{"compound": "ordered NbSe₁.₅Te₀.₅", "space_group": "P-6m2, #187", "method": "r2SCAN+D3(BJ)", "remark": "without LO-TO splitting", "highest zone-center phonon frequency [cm⁻¹]": 291}
{"compound": "Ca₂SrTi₂O₇", "space_group": "I4/mmm, #139", "system": "at the lattice parameters of Ca₂SrHf₂O₇", "method": "r2SCAN+D3(BJ)", "remark": "without LO-TO splitting", "highest zone-center phonon frequency [cm⁻¹]": 646}
{"compound": "CsRbLi₂Te₂", "space_group": "P4mm, #99", "system": "at the lattice parameters of CsRbLi₂Se₂", "method": "DFT-r2SCAN", "static dielectric constant": 7}
{"compound": "NbNi₆Sn", "space_group": "P4/mmm, #123", "method": "DFT-HSE06", "volume [Å³ per atom]": 12}
{"compound": "Sn4Se3S", "space_group": "Cm", "method": "DFT-PBEsol", "theoretical band gap [eV]": 0.6, "experimental value": "Sn4Se3S (alloy, Pnma): band gap 0.94 eV (300 K)"}
{"compound": "Ga₂BN₂P", "space_group": "Imm2, #44", "method": "DFT-r2SCAN", "lattice constant a [Å]": 3.207, "lattice constant b [Å]": 9.318, "lattice constant c [Å]": 4.673, "density [g/cm³]": 4.977, "mean distance to the nearest neighbour [Å]": 1.790, "shortest distance from P to its first shell of neighbours [Å]": 1.988}
{"compound": "InBiS₄", "space_group": "P2/c, #13", "method": "DFT-PBEsol", "remark": "without LO-TO splitting", "highest zone-center phonon frequency [cm⁻¹]": 454}
{"compound": "AgAlO2", "space_group": "P63/mmc", "system": "+2.25% uniaxial strain along [1-100]", "method": "AM05", "theoretical smallest direct gap [eV]": 2.651}
{"compound": "HfAu", "space_group": "P4/nmm, #129", "method": "v2-sregTM", "theoretical band gap [eV]": 0.0}
{"compound": "SrCo₂Sn₂", "space_group": "I4/mmm, #139", "method": "DFT-r2SCAN", "formation energy [eV per atom]": -0.1}
{"compound": "ordered In₀.₅Al₀.₅P", "space_group": "I-42d, #122", "system": "ε_biax = +1.5% in the (001) plane", "method": "DFT-HSE06", "remark": "without LO-TO splitting", "highest zone-center phonon frequency [cm⁻¹]": 432}
{"compound": "RhCuGa₂", "space_group": "I-4m2, #119", "system": "at the lattice parameters of CoCuGa₂", "method": "DFT (LDA)", "density of states within about 0.2 eV of the Fermi level [states/eV per atom]": 0.220, "mean Fermi velocity [10⁵ m/s]": 8.450}
{"compound": "SnPtS₃Se", "space_group": "Cm, #8", "system": "+2% strain applied along the [001] axis", "method": "r2SCAN+D3(BJ)", "longest distance from Sn to its first shell of neighbours [Å]": 2.668, "mean transverse strain [%]": -0.718}
{"compound": "CaRe₂O₈", "space_group": "P-3m1, #164", "system": "at the lattice parameters of CaMn₂O₈", "method": "r2SCAN+D3(BJ)", "remark": "doubtful", "lowest optical phonon at the zone centre (negative if imaginary) [cm⁻¹]": 55.51}
{"compound": "Ba4Pd4Te3Se", "space_group": "Imm2", "system": "+2% biaxial strain in the (010) plane", "method": "DFT-PBEsol", "volume [Å³ per atom]": 28}
{"compound": "HfGe₂TiO₈", "space_group": "Cmmm, #65", "method": "PET-OMAD-S (machine-learned potential)", "remark": "without LO-TO splitting", "highest zone-center phonon frequency [cm⁻¹]": 795}